Rb2SiF6 (Fm-3m): theory against experiment

### Formation energy
| source | value | notes |
|---|---|---|
| lab | -678.4 kcal/mol, or -3.269 eV/atom | formation enthalpy, 298 K |
| lab | -2838 kJ/mol, or -3.268 eV/atom | formation enthalpy, single crystal, 298 K |
| lab | -2912 kJ/mol, or -3.353 eV/atom | formation enthalpy, 298.15 K, National Bureau of Standards evaluated thermochemical data |
| PBE | -3.146 eV/atom | calculated |
| SevenNet-0 (machine-learned potential) | -3.128 eV/atom | calculated |
| r²SCAN0 | -3.509 eV/atom | calculated |
| LDA | -3.529 eV/atom | calculated |
| SevenNet-l3i5 (machine-learned potential) | -3.194 eV/atom | calculated |
| PBEsol+D3 | -3.376 eV/atom | calculated |
| PBEsol | -3.197 eV/atom | calculated |
| MS2 | -3.055 eV/atom | calculated |
| PET-MAD-S 1.6 (machine-learned potential) | -3.444 eV/atom | calculated |
| r²SCAN+rVV10 | -3.463 eV/atom | calculated |
| r2SCAN | -3.42 eV/atom | calculated |